Calculated properties

Formula	Symmetry	Case	Method	Remark	Result	experiment
Zn5S4Se	R3m	uniaxially strained by +1% along [0001]	PET-OMat-S (machine-learned potential)	-	volume per atom 21.0 Å³/atom	-
RuNiGa2	P4/mmm	-	revPBE	without LO-TO splitting	ω_max(Γ) 232 1/cm	-
Sc2GaAlO6	Cm	-	GGA-PBEsol	-	cell parameter a 11.69 Å; unit cell dimension b 3.114 Å; c 5.819 Å; ρ 4.444 g cm⁻³; average distance from each atom to its closest neighbor 1.909 Å; conventional-cell β 94.66 degrees	-
SrCaTi2O6	P4mm	-	GGA-PBEsol	-	ρ 4.548 g cm⁻³; average distance from each atom to its closest neighbor 2.033 Å; cell parameter a 3.861 Å; c 7.822 Å; mean Ca-site bond distance (CN = 12) 2.729 Å	-
In3GaAl2Sb6	Cm	uniaxially strained by -1.2% along [100]	GGA-PBEsol	-	calculated direct gap E_g,dir 0.191 eV	-
MgCdSn2O6	R3	+2% equibiaxial strain in (0001)	GGA-PBE	-	volume per atom 12.9 Å³/atom	-
CdI2-type VCl2	-	-	GGA-PBEsol	not the ground state	largest on-site spin moment 2.501 Bohr magnetons	-
Cd2ZnTe3	I-4m2	P = 2 GPa	GGA-PBEsol	-	relative volume variation -4.001 %	-
BaSrTi2O6	Fm-3m	uniaxially strained by -3% along [111]	GGA-PBEsol	-	volume per atom 12.0 Å³/atom	-
Eu2PtGa10	I4/mmm	-	PBE+U	-	E_form -0.47 eV/atom	-
beta-LiPb	-	-	PET-OMat-S (machine-learned potential)	without LO-TO splitting	ω_max(Γ) 241 1/cm	-
TiMo6Al	Pm-3	uniaxially strained by +1.5% along [111]	EAM (force field)	-	volume per atom 16.5 Å³/atom	-
Mn3Co6Ga2Ge	P-3m1	-	GGA-PBE	doubtful: the average over energy may be far from the value at the Fermi level itself, and can even change the other way	DOS spin polarization near E_F 71.17 %	-
TaWMo2N4	P3m1	uniaxially strained by -1% along [0001]	GGA-PBEsol	-	mean density of states in a window of roughly ±0.4 eV centred on E_F 0.403 states/eV per atom; energy relative to the unstrained structure 2.405 meV/atom; applied uniaxial stress (σ > 0 for tension) -7.384 GPa	-
ZnAlC	F-43m	-	GGA-PBEsol	doubtful: the cell is unstable against strain in DFT	elastic stiffness c11 159.3 GPa; elastic stiffness c12 99.08 GPa; elastic stiffness c44 -132.6 GPa	-
TaVO5	C2/m	+2% biaxial strain in the (001) plane	PET-OMat-S (machine-learned potential)	-	volume per atom 17.1 Å³/atom	unstrained TaVO5 (Pnma): volume 16.19 Å³/atom (diffraction)